Calculated properties

Calculations on beta-K2O4S with BLYP yield a bulk elastic modulus of 22 GPa.
With BLYP, we obtain for orthorhombic InKO6Te2 (Pnma) an E_form of -1.33 eV per atom.
Calculations on tetragonal Ca2O7Si2Zn (P-421m) with RPBE yield an atomic volume of 13.7 Å3/atom. Measurements on it find a volume of 12.80 Å³/atom (diffraction).
Calculations on hexagonal Fe2Ta (P63/mmc) with BLYP yield a net magnetization of 0.28 μ_B/atom.
With r²SCAN+rVV10, we obtain for wurtzite InN (P63mc) an E_form of -0.15 eV per atom. In the lab, it shows a formation enthalpy of -4.8 kcal/mol (298 K).
With r²SCAN+rVV10, we obtain for rhombohedral Bi2Se3 (R-3m) an E_form of -0.44 eV per atom. In the lab, it shows a formation enthalpy of -139.6 kJ/mol, or -0.2894 eV/atom (powder, 298 K, EMF of concentration cells).
With PBEsol, we obtain for α-OSn an atomic volume of 17.2 Å3/atom. As measured, OSn (P4/nmm) has a volume of 17.48 Å³/atom (diffraction).
With G0W0 from HSE06, we obtain for ZnSc2S4 (Fd-3m) (on the r2SCAN structure) a calculated min. direct gap of 2.28 eV. When it is measured, the band gap is 2.1 eV (powder, 300 K, optical).
With SCAN, we obtain for orthorhombic ClCrO (Pmmn) an orientation-averaged shear modulus G of 31.0 GPa, an aggregate Young's modulus of 73.5 GPa, an effective isotropic Poisson ratio of 0.185, a stiffness matrix element C11 of 189 GPa, a stiffness matrix element C12 of 33.9 GPa and a stiffness matrix element C13 of 7.9 GPa.
Calculations on defect chalcopyrite HgGa2Se4 (I-4) with rVV10 yield an atomic volume of 27.0 Å3/atom.
With LDA, we obtain for hcp Tm (P63/mmc) a longitudinal acoustic velocity (vL) of 3.00 km s⁻¹, a transverse acoustic velocity of 1.77 km s⁻¹ and a Debye temperature (ΘD) of 194 K. Measurements on it find a longitudinal speed of sound of 3.009 km/s (293 K), a transverse speed of sound of 1.77 km/s and a Debye temperature of 200 K (compiled low-temperature limit).
With r2SCAN, we obtain for D03 AlFe3 an E_form of -0.14 eV per atom. Experimentally, it has a formation enthalpy of -78 kJ/mol (assessed experimental data).
Calculations on Cs2AgBiCl6 double perovskite (Fm-3m) with PBE0 yield a stiffness matrix element C33 of 37.1 GPa, a stiffness matrix element C44 of 7.8 GPa and a stiffness matrix element C66 of 7.8 GPa. In experiments on it, the C44 is 8.55 GPa (single crystal, 293 K, Brillouin light scattering).
Calculations on CrB-type SiY with HSE06 yield an E_form of -0.91 eV per atom. In experiments on it, the formation enthalpy is -135 kJ/mol (298 K).
Calculations on L12 FePt3 with r2SCAN yield an E_form of -0.30 eV per atom. Measurements on FePt3 (Pm-3m) find a formation enthalpy of -82.78 kJ/mol (high-temperature direct synthesis calorimetry).
Calculations on orthorhombic SiS2 (Ibam) with revPBE (remark: it relaxed far from the starting structure) yield an atomic volume of 48.1 Å3/atom. Experiment gives it a volume of 24.65 Å³/atom (diffraction).